Calculated properties

hybrid DFT (HSE06) gives LiGeAs in R3m, No. 160 a V/N of 20.4 Å^3/atom.
rVV10 gives Se₂Te in C2, No. 5 (remark: doubtful: it relaxed to a cell whose proportions differ from the given one's by over 8%) a V/N of 29.4 Å^3/atom.
SevenNet-0 (machine-learned potential) gives C40 tantalum disilicide a V/N of 14.7 Å^3/atom. Experiment gives it a volume of 14.47 Å³/atom (diffraction).
hybrid DFT (HSE06) predicts that SrScPt₂Zn in I-4m2, No. 119 has a V/N of 21.5 Å^3/atom.
HISS+SOC gives Ti₄PtAg in Cmmm, No. 65 a V/N of 16.2 Å^3/atom.
DFT (r2SCAN) gives Y₃Au₃Ag₃Al₂Ga in Imm2, No. 44 (+1.2% uniaxial strain along [001]) a V/N of 19.6 Å^3/atom.
SCAN+rVV10 predicts that ZrNiSi₄ in R-3m, No. 166 has a V/N of 15.4 Å^3/atom.
hybrid DFT (HSE06) gives Ti₂AuB₂ in Cmmm, No. 65 a V/N of 11.7 Å^3/atom.
DFT (r2SCAN) gives scandium disilicide in P6/mmm, No. 191 a V/N of 16.9 Å^3/atom. Experimentally, it has a volume of 14.97 Å³/atom (diffraction).
CAM-B3LYP+SOC gives HfThF₈ in I-4m2, No. 119 a V/N of 14.2 Å^3/atom.
DFT (r2SCAN) predicts that ordered BaS₀.₅Se₀.₅ in R3m, No. 160 has a V/N of 34.8 Å^3/atom.
DFT (r2SCAN) predicts that Mg₂SnPbPAs₃ in P1, No. 1 has a V/N of 27.7 Å^3/atom.
r²SCAN+D3(BJ)-ATM gives Rb₂AgRhH₆ in P-3m1, No. 164 (-3% biaxial strain in the (0001) plane) a V/N of 15.0 Å^3/atom.
r²SCAN0+SOC predicts that ZnSc2SnN4 in I-4 has a V/N of 13.8 Å^3/atom.
BLYP gives disodium diselenide in Immm, No. 71 a V/N of 27.4 Å^3/atom.
MS1 gives BaCaSnF₈ in Cm, No. 8 a V/N of 16.4 Å^3/atom.